Task: estimate the r2SCAN+U result for calcium ferrite [No. 148].
Answer: site magnetic moment (max.) 3.70 μB, saturation magnetisation μ_0M_s 0.00 T and min(E_non-FM) − EFM -294 meV per magnetic atom
As measured, CaFe2O4 (Pnma) has an ordered moment of 4 μB (for Fe, 4.2 K).

Task: estimate the r²SCAN result for Ba2Au [No. 166].
Answer: magnetic moment 0.0 μB/atom

Task: estimate the HSE06 result for BiZnO2Cl [No. 99].
Answer: calculated VBM–CBM gap 3.3 eV

Q: What does the RPA on formation and cohesion (on PBEsol's orbitals) give for Sr3TiO5 [No. 5]?
A: The atomisation energy per atom within the random phase approximation (RPA) is 5.50 eV atom⁻¹.

Task: estimate the r²SCAN result for LiMnO2 [C2].
Answer: E_f -2.1 eV atom⁻¹
In experiments on LiMnO2 (Pmmn), the formation enthalpy is -2.175 eV/atom (powder, 300 K).

Q: What does r2SCAN+rVV10 give for Si3B18As8S [No. 150]?
A: The rigidity modulus is 46 GPa and the modulus of elasticity is 111 GPa.

Q: What does r²SCAN give for KLi2TaO4 [Ama2]?
A: The magnetic moment is 0.0 μB/atom.

Q: What does HSE06 give for Y3FeO6 [No. 146]?
A: The calculated minimum direct band gap is 4.17 eV.

Q: What does r2SCAN fit to orders give for Mg3Fe9Cr4O24 [No. 1] (transition: Néel)?
A: The Curie–Weiss temperature ΘCW from exchange parameters fitted to magnetic orderings is -1435 K.

Q: What does r²SCAN give for Cs2Ba(O2)2 [I-42d]?
A: The mass density is 4.79 g/cm³ and the cohesive energy is 3.61 eV atom⁻¹.

Q: What does the RPA on formation and cohesion (on PBEsol's orbitals) give for ZrZnAl2 [No. 131]?
A: The atomisation energy per atom within the random phase approximation (RPA) is 3.88 eV atom⁻¹.

Task: estimate the G0W0 from r2SCAN result for magnesium pyrosulfate [No. 4] (gap: G0W0, wavelength: 589, thickness: 500).
Answer: calculated target G0W0 bandgap for the scissors-shifted spectrum 10.10 eV

Q: What does r2SCAN+U give for Ca5Co3O8 [No. 22]?
A: The calculated minimum direct band gap is 3.06 eV.

Q: What does HSE06 give for BaSr2Cl6 [P-3m1]?
A: The calculated minimum direct band gap is 6.76 eV.

Task: estimate the r²SCAN result for LiLuO2 [Pca21].
Answer: E_f -3.1 eV atom⁻¹

Q: What does HSE06 give for TeI2 [Pbca]?
A: The calculated VBM–CBM gap is 1.6 eV.